DFT results

GGA-PBEsol predicts that Ca₂Ir₂O₅ (space group P4/mmm) has a net spin moment of 0.17 μB per atom.
GGA-PBE predicts that Y₄NiCd (space group F4̄3m) has a net spin moment of 0.00 μB per atom.
GGA-PBEsol gives NbWO₄ (space group Cmmm) (+0.75% [100] uniaxial strain) a maximum distance from W to its first-shell neighbors of 2.035 Å and a mean transverse strain ε_trans of -0.125 %.
vdW-DF-C09 predicts that Cu3Au-type TaIr₃ (+2.25% isotropic strain within the (001) plane) has an atomic volume of 15.1 Å³/atom. Experimentally, unstrained TaIr3 (Pm-3m) has a volume of 14.70 Å³/atom (diffraction).
GGA-PBEsol predicts that Cs₄SeS₄ (space group P4̄3m) (+1.5% isotropic strain within the (111) plane) has an elastic strain energy of 0.963 meV/atom and a mean in-plane stress σ∥ (positive = tensile) of 0.295 GPa.
GGA-PBEsol predicts that CuGaSSe (space group Pmm2) has a Debye temperature from elastic constants of 312.2 K.
GGA-PBE predicts that Zr2Si3C2Ge3 (space group R3m) has a theoretical E_gap of 0.00 eV.
PBE+D4 predicts that a two-dimensional structure of ordered As₂S₁.₅Se₁.₅ (+1% equibiaxial in-plane strain) (remark: doubtful) has an ionisation energy of 5.31 eV.